{"formula": "TiPt6Sn", "sg": "P4/mmm", "case": "neutral Pt-on-Sn antisite, 32-atom cell, from the pure elements", "xc": "PBEsol", "energy of formation [eV]": 1.49}
{"formula": "tungsten molybdenum carbide (W3MoC4)", "sg": "P-6m2, no. 187", "case": "(11-20)-oriented surface, 7.2 Å film", "xc": "optPBE-vdW", "E_vac − E_F [eV]": 4.82}
{"formula": "hafnium niobium phosphide (HfNb2P)", "sg": "Cmcm, no. 63", "case": "(010)-oriented surface, 9.8 Å film", "xc": "PET-OMat-S (machine-learned potential)", "E_surf [J/m^2]": 2.14}
{"formula": "Sr2Pd6Ge3", "sg": "P31m", "case": "Zr substituting for Sr, 1 in 6", "xc": "r2SCAN", "ΔE_sub [eV]": 0.63}
{"formula": "Y7ScO12", "sg": "Pm", "xc": "HSE06", "volume per atom [Å³ per atom]": 12.6}
{"formula": "tantalum ruthenium aluminum carbide (Ta8RuAlC6)", "sg": "P-6m2, no. 187", "case": "scandium substituting for tantalum (Sc_Ta) (site 2 of 4), 3.12% Sc", "xc": "r2SCAN", "lattice parameter along the a axis [angstrom]": 3.118, "lattice parameter c [angstrom]": 24.04, "average of the 3 shortest interatomic distances from the doping site [angstrom]": 2.229, "change in average atomic volume [%]": 0.315}
{"formula": "L10 CoNi", "sg": "P4/mmm, no. 123", "xc": "WC", "electronic density of states near the Fermi level (within about 0.2 eV) [states/eV per atom]": 1.082, "average band velocity magnitude at E_F [10⁵ m/s]": 3.434, "near-E_F spin polarization [%]": -72.84, "maximum local spin moment [Bohr magnetons]": 1.669, "observed": "CoNi (alloy, Fm-3m): ordered moment 1.8 μB (for Co, neutron diffuse scattering)"}
{"formula": "In5P2Sb3", "sg": "Cm", "case": "neutral P vacancy (site 1 of 2), 40-atom cell", "xc": "r²SCAN+D4", "remark": "doubtful", "total magnetic moment per cell [Bohr magnetons]": 0.303, "maximum local spin moment [Bohr magnetons]": 0.022}
{"formula": "Rb2TiBr4I2", "sg": "C2/m, no. 12", "case": "(010)-oriented surface, 11.2 Å film", "xc": "r2SCAN", "E_surf [J/m^2]": 0.09}
{"formula": "1T-ZrS2", "xc": "r²SCAN+D3(BJ)", "bulk elastic modulus [GPa]": 38, "observed": "bulk modulus 32.7 GPa (powder, synchrotron XRD without pressure medium)"}
{"formula": "intermetallic Zr2Al3", "sg": "Fdd2, no. 43", "case": "(100)-oriented surface, 11.9 Å film", "xc": "WC", "E_vac − E_F [eV]": 3.85}
{"formula": "lanthanum scandium germanide (La2ScGe2)", "sg": "P4/mbm, no. 127", "case": "(100)-oriented surface, 14.9 Å film", "xc": "LDA", "electronic density of states near the Fermi level (within about 0.2 eV) [states/eV per atom]": 0.884}
{"formula": "yttrium tantalum nitride (Y4TaN5)", "sg": "I4, no. 79", "case": "(110)-oriented surface, 10.5 Å film", "xc": "HSE06", "electronic density of states near the Fermi level (within about 0.2 eV) [states/eV per atom]": 0.337}
{"formula": "Au7Ag2In2", "sg": "C2/m", "case": "(110) surface, 12.4 Å film", "xc": "PET-OMAD-S (machine-learned potential)", "remark": "doubtful: the cells may differ in a second way, such as a distortion that only some of them made, so their differences needn't come from the stated change", "E_surf [J/m^2]": 0.87}
{"formula": "intermetallic YSc4Pd5", "sg": "P4/mmm, no. 123", "case": "(101)-oriented surface, 13.0 Å film", "xc": "PBEsol", "electronic density of states near the Fermi level (within about 0.2 eV) [states/eV per atom]": 0.657}
{"formula": "KSr2InBr6", "sg": "R3", "case": "I substituting for Br (site 1 of 2), 1 in 18", "xc": "MACE-MPA-0 (machine-learned potential)", "ΔE_sub [eV]": 0.62}